Simulation summary

crystal, symmetry, case, functional, remark, result, lab value
LiMo3S6, "P-3m1, No. 164", at 1.5 gigapascals, GGA-PBE, -, density of states within about 0.2 eV of the Fermi level 0.550 states/eV per atom, -
ordered HgS0.5Se0.5, "P3m1, No. 156", -, PET-MAD-S 1.6 (machine-learned potential), -, formation energy -0.23 eV per atom, -
Ge2C3, "R3m, No. 160", lattice fixed to that of Si2C3, r²SCAN+rVV10, -, mean distance to the nearest neighbour 1.738 Å; mean distance from the Ge site to its first shell of neighbours 1.949 Å, -
Zr4CN3, "R-3m, No. 166", -, GGA-PBEsol, -, formation energy -1.73 eV per atom, -
strontium dicarbide-II, -, uniaxial strain ε = -1% along [001], LDA, -, electron effective mass 0.48 electron masses, -
ordered Mo0.25W0.75Te2, "Imm2, No. 44", -, rev-vdW-DF2, -, bulk modulus 39 GPa, -
GaP, -, sheet, PW91, without LO-TO splitting, highest zone-center phonon 438 cm⁻¹, -
RuCu4Al10, "R-3m, No. 166", (0001) in-plane biaxial strain of +2.4%, r²SCAN, -, density of states within about 0.4 eV of the Fermi level 0.329 states/eV per atom, -
PaBr4 (protactinium(IV) bromide), "I41/amd, No. 141", -, MACE-MPA-0 (machine-learned potential), without LO-TO splitting, highest zone-center phonon 185 cm⁻¹, -
ordered Ba0.5Ca0.5CdSi, "Pmm2, No. 25", -, SCAN, -, density of states within about 0.2 eV of the Fermi level 0.336 states/eV per atom, -
cubic dirubidium hexafluoromanganate, -, (111) in-plane biaxial strain of +1.6%, optB88-vdW+U, -, magnetic moment 0.33 μB per atom, -
WTi3S3Se5, "Pm, No. 6", (001) in-plane biaxial strain of +1.5%, PBE+D3(BJ), -, volume 20.1 Å³ per atom, -
rock-salt MgSe, Fm-3m, "+2.4% biaxial strain in the (111) plane, other dimensions held", GW (G0W0 from PBE), -, theoretical smallest direct gap 3.397 eV, "unstrained MgSe (zincblende, F-43m): band gap = 4.0 eV"
ordered Si0.5Ge0.5, "Ama2, No. 40", "under uniaxial strain of +2% in the [010] direction, other dimensions fixed", HSE06@PBE, -, theoretical band gap 0.91 eV, "Si0.5Ge0.5 (alloy, amorphous): optical gap = 1.45 eV (film, hydrogenated a-Si,Ge:H, about 50 at.% Ge, glow discharge, Tauc plot)"
rutile germanium oxide, "P42/mnm, No. 136", -, GGA-PBEsol, without LO-TO splitting, highest zone-center phonon 818 cm⁻¹, "highest zone-centre phonon = 873 cm⁻¹ (rutile-type, 300 K, micro-Raman spectroscopy)"
SiCO4, "Cmmm, No. 65", -, PBEsol+D3(BJ)-ATM, without LO-TO splitting, highest zone-center phonon 998 cm⁻¹, -
BiSb3Te6, "R3m, No. 160", uniaxial strain ε = -1.2% along [1-100], PBE+D3(BJ), -, mean transverse strain 0.397 %, -
BaZrGe2, "Pmn21, No. 31", uniaxial strain ε = -1% along [010], GGA-PBEsol, -, "density of states within about 0.2 eV of the Fermi level 0.610 states/eV per atom; energy relative to the unstrained cell 0.765 meV/atom; uniaxial stress, positive in tension -0.896 GPa", -
ordered GaP0.5As0.5, "Pmn21, No. 31", uniaxial strain ε = +0.8% along [010], GGA-PBE, -, theoretical band gap 1.12 eV, "unstrained GaP0.5As0.5 (alloy, F-43m): band gap = 2.0 eV (300 K)"
LuInGa2O6, "R3, No. 146", (0001) in-plane biaxial strain of +1.6%, SCAN, doubtful, hole mass (harmonic mean over directions) 2.148 m_e, -
MoSbBr, P-6m2, at 1 GPa, PBE+D3(BJ), -, volume 21.2 Å³ per atom, -
ordered In0.8Al0.2Sb, "Imm2, No. 44", -, GGA-PBE, -, volume 35.1 Å³ per atom, -
Cu2AgAl2, "R-3m, No. 166", -, GGA-PBEsol, -, volume 14.1 Å³ per atom, -
BaAl4, "I4/mmm, No. 139", -, LDA, -, density of states within about 0.2 eV of the Fermi level 0.268 states/eV per atom, -
NbW2ReS8, Pmm2, -2.4% biaxial strain in the (010) plane, GFN1-xTB (tight binding), doubtful: it relaxed to a cell whose proportions differ from the given one's by over 8%, "density of states within about 0.4 eV of the Fermi level 0.462 states/eV per atom; energy relative to the unstrained cell 10.69 meV/atom; mean in-plane stress, positive in tension -4.394 GPa", -
ordered PbHf0.5Ti0.5O3, "P4/mmm, No. 123", -, WC, -, hole mass (harmonic mean over directions) 0.433 m_e, -
ZrTi5N6, C2/m, +2% biaxial strain in the (001) plane, r²SCAN, -, "density of states within about 0.4 eV of the Fermi level 0.428 states/eV per atom; energy relative to the unstrained cell 12.45 meV/atom; mean in-plane stress, positive in tension 10.09 GPa", -
In2GaN3, I-4m2, -, PET-OMat-S+D3(BJ) (machine-learned potential), -, elastic constant C44 88.54 GPa; Poisson's ratio (Hill average) 0.300; Vickers hardness (empirical estimate) 9.727 GPa; longitudinal speed of sound in a polycrystal 5.830 km/s; transverse speed of sound in a polycrystal 3.116 km/s; elastic Debye temperature 427.5 K, -
AgSn, "P63/mmc, No. 194", -, r²SCAN, -, theoretical band gap 0.00 eV, -
KYTi2O6, "I-42m, No. 121", -, PBE+U, -, electron effective mass 1.51 electron masses, -
RbAlO2, Fd-3m, on the lattice of CsAlO2, GGA-PBEsol, -, shear modulus (Hill average) 40.72 GPa; Young's modulus (Hill average) 105.4 GPa; elastic constant C11 108.6 GPa; elastic constant C12 73.51 GPa; elastic constant C44 70.71 GPa, -
GeHfO4, "P321, No. 150", -, HSE03, -, theoretical band gap 5.43 eV, -